Simulation summary

## CrB-type PtHf
GGA-PBEsol results
enthalpy of formation: -1.13 eV atom⁻¹
observed: formation enthalpy -226 kJ/mol (experimental value quoted from Gachon et al.)

## chalcopyrite CdGeAs2 (I-42d)
PBE+D3 results
enthalpy of formation: -0.04 eV atom⁻¹
observed: formation enthalpy -64.8 kJ/mol